Computed values

rock-salt lithium bromide was studied in PBE, where its mean atomic volume equals 21 Å³/atom. Experiment gives LiBr (Fm-3m) a volume of 20.81 Å³/atom (diffraction).
rhombohedral BaBrCuO₂Sr [R-3m, rhombohedral] (superlattice with a 2 + 2 repeat) was studied in LDA (remark: doubtful), where its direction-averaged hole mass mh (harmonic mean) equals 7.949 m0.
Within PBEsol, tetragonal AlGaNb₆ [P-4m2, tetragonal] (superlattice with a 2 + 2 repeat) is found to have a mean atomic volume of 17 Å³/atom.
monoclinic Nb₂Re₄TaTi [P2₁/m, monoclinic] (superlattice with a 2 + 2 repeat) was studied in PBEsol, where its formation enthalpy equals -0.2 eV per atom.
Li2CuAgF4 [P-3m1] (2 + 2 superlattice) was studied in PET-MAD-S 1.6 (machine-learned potential), where its formation enthalpy equals -2.1 eV per atom.
Within PET-OMAD-S (machine-learned potential), orthorhombic HfLi₂V [Pmmm, orthorhombic] is found to have a mean atomic volume of 17 Å³/atom.
orthorhombic MoTiV [Imma, orthorhombic] was studied in PET-OMAD-S (machine-learned potential), where its polycrystalline shear modulus in the Voigt-Reuss-Hill approximation equals 47.53 GPa, its Young's modulus (Voigt–Reuss–Hill average) equals 130.0 GPa, its maximum phonon frequency at Γ (simulation cell) equals 430.4 cm^-1, its VRH Poisson's ratio equals 0.368, its polycrystalline longitudinal sound velocity equals 5.711 km/s and its transverse acoustic velocity vT in polycrystalline form equals 2.610 km/s.
Within LAK, orthorhombic CoFe₂MnNi₂Pd₂ [Pmmm, orthorhombic] (superlattice with a 1 + 1 repeat) (remark: doubtful: it includes the strain energy of another functional's geometry) is found to have a formation enthalpy of 0.0 eV per atom.
Within PBEsol, hcp ruthenium metal is found to have a density of 12.61 g cm⁻³, a mean NN distance of 2.630 Å, an a-axis lattice constant of 2.692 Å, a c lattice constant of 4.243 Å and an average distance from Ru to its 12 nearest neighbors of 2.661 Å. When it is measured, the density is 12.2 g/cm³ (hexagonal close packed) and a = 2.704, c = 4.282 Å (hcp, 298 K).
Within PBE+D3(BJ), a two-dimensional (2D) nanosheet of HfSeTe is found to have a density of electronic states g(E) within roughly 0.2 eV on either side of the Fermi level of 0.222 states/eV per atom.
TaNbCN [Pm] was studied in revPBE, where its density of electronic states g(E) within roughly 0.4 eV on either side of the Fermi level equals 0.509 states/eV per atom.
A two-dimensional (2D) nanosheet of SbScTe₃ (double layer, interlayer rotation 180°, Te over a subsurface Te site) was studied in PBE+D3(BJ), where its interlayer binding energy of the bilayer equals 0.380 J/m^2.
ZrNbN2 [C2/m] was studied in PET-OMAD-S (machine-learned potential), where its polycrystalline shear modulus in the Voigt-Reuss-Hill approximation equals 140.8 GPa, its Young's modulus (Voigt–Reuss–Hill average) equals 358.4 GPa, its maximum phonon frequency at Γ (simulation cell) equals 648.0 cm^-1, its VRH Poisson's ratio equals 0.272, its polycrystalline longitudinal sound velocity equals 7.514 km/s and its transverse acoustic velocity vT in polycrystalline form equals 4.203 km/s.
Mg3Sb2As2P2 [P-42m] (2 + 2 superlattice) was studied in rVV10, where its mean atomic volume equals 28 Å³/atom.
trigonal Au₆BrIP₂Rb₂ [P3m1, trigonal] (superlattice with a 1 + 1 repeat) was studied in AM05, where its bulk modulus K equals 12 GPa.
trigonal Al₂In₂NPSb₂ [P3m1, trigonal] (superlattice with a 1 + 1 repeat) was studied in SevenNet-0 (machine-learned potential), where its polycrystalline shear modulus in the Voigt-Reuss-Hill approximation equals 10.35 GPa, its Young's modulus (Voigt–Reuss–Hill average) equals 29.09 GPa, its second-order elastic constant C11 equals 63.91 GPa, its second-order elastic constant C12 equals 50.71 GPa, its second-order elastic constant C13 equals 36.06 GPa and its second-order elastic constant C33 equals 86.45 GPa.